Calculated properties

When hexagonal ZrPtAl (P-62m) is calculated with HSE06 (remark: doubtful: the average over energy may be far from the value at the Fermi level itself, and can even change the other way), the density of states within about 0.2 eV of the Fermi level is 0.502 states/eV per atom.
When RhSbS (Pmn21) is calculated with revTPSS, the density of states within about 0.2 eV of the Fermi level is 0.036 states/eV per atom.
We ran PBEsol on Ti3Sn (Pm-3m) (-1.2% biaxial strain in the (110) plane) (remark: doubtful) and found that its mean Fermi velocity is 1.931 10⁵ m/s.
When Sc2CrNi9 (P4/mmm) (on the lattice of Sc2CrPt9) is calculated with PBEsol, the magnetic moment is 0.10 μB per atom.
We ran optB86b-vdW on orthorhombic ordered Zn0.5Cd0.5S0.25Se0.5Te0.25 (Amm2) (remark: doubtful: it includes the strain energy of another functional's geometry) and found that its formation energy is -0.56 eV per atom.
Measurements on unstrained CaTiO3 (I4/mcm) find a volume of 11.76 Å³/atom (298 K, diffraction). When tetragonal CaTiO3 (I4/mcm) (+0.75% [110] uniaxial strain) is calculated with MACE-MPA-0 (machine-learned potential), the volume is 11.6 Å³ per atom.
When 2H-WTe2 (P = 2 GPa) is calculated with LDA (remark: doubtful), the hole mass (harmonic mean over directions) is 1.249 m_e.
We ran HSE06 on PdGeS (Pca21) (+0.75% biaxial strain in the (010) plane) and found that its longest distance from Ge to its first shell of neighbours is 2.486 Å and its strain normal to the (010) plane is -0.364 %.
We ran r2SCAN on Cs2InCrBr6 (Fm-3m) (remark: not the ground state) and found that its hole mass (harmonic mean over directions) is 0.174 m_e and its largest spin moment on one atom is 3.038 μB.
When BaTi2GaO6 (Cm) is calculated with SevenNet-l3i5 (machine-learned potential) (remark: without LO-TO splitting), the highest zone-center phonon is 721 cm⁻¹.
We ran r2SCAN-L on CsK2InBr4 (I4/mmm) (at 1 GPa) and found that its hole mass (harmonic mean over directions) is 0.472 m_e.
We ran B1WC on MgGe3S2Se2 (R-3m) and found that its calculated band gap is 0.92 eV.